Calculated properties

HSEsol run on BiIn2SbTe6, sheet, +2% uniaxial strain along a shortest lattice vector (remark: doubtful: the step to a band edge, which was taken from another method's bands, may not hold here) finished: computed smallest direct gap = 0.373 eV
GGA-PBE run on tetragonal double perovskite Sr2CdWO6 [I4/m], at 10 GPa finished: computed smallest direct gap = 3.064 eV
GW (G0W0 from PBE) run on orthorhombic GeS [Pnma], -2% uniaxial strain along [010] finished: computed smallest direct gap = 1.465 eV [expt.: unstrained GeS (Pnma): smallest direct gap 1.59 eV (single crystal, 295 K, photoreflectance)]
DFT-LDA run on plumbous oxide (PbO) [Cmc21, no. 36], on the lattice of SnO finished: computed smallest direct gap = 1.609 eV [expt.: unstrained PbO (P4/nmm): smallest direct gap 2.84 eV (300 K, optical absorption)]
HSE06@PBE run on MgTlH3 [Pm-3m, no. 221] finished: computed smallest direct gap = 3.668 eV
HSEsol run on RbYTe2 [P63/mmc] finished: computed smallest direct gap = 2.863 eV
GGA-PBE run on zirconium(IV) selenide (ZrSe2), 2D sheet finished: computed smallest direct gap = 1.152 eV
GFN1-xTB (tight binding) run on Mo2S3Se [P21/m, no. 11], +1.5% uniaxial strain along [010], other dimensions held (remark: doubtful: it relaxed to a cell whose proportions differ from the given one's by over 8%) finished: computed smallest direct gap = 1.221 eV
HSE run on Ge2Si3C5 [P3m1, no. 156] finished: computed smallest direct gap = 4.210 eV
GW (G0W0 from PBE) run on GaZnInO4 [R3m] finished: computed smallest direct gap = 2.874 eV [expt.: GaZnInO4 (R-3m): band gap 3.5 eV (single crystal)]
HSE06@PBE run on CaSnCl4 [P4/nmm, no. 129], at 3 GPa finished: computed smallest direct gap = 4.075 eV
HSE06@PBE run on wurtzite magnesium monoxide, at 3 GPa finished: computed smallest direct gap = 5.132 eV [expt.: MgO (rock-salt, Fm-3m) at ambient pressure: band gap 7.8 eV (approximate)]
AM05 run on Ba2TiSnO6 [Amm2, no. 38] finished: computed smallest direct gap = 2.554 eV
HSE03 run on SbScSe2Te [R3m, no. 160] finished: computed smallest direct gap = 0.680 eV
PBE0@PBE run on rhombohedral aluminium trifluoride, at 6 GPa finished: computed smallest direct gap = 11.46 eV [expt.: AlF3 (R-3c) at ambient pressure: band gap 11.0 eV (approximate value)]
r²SCAN run on Li2BiNbO6 [P4/m], at 8 GPa finished: computed smallest direct gap = 0.776 eV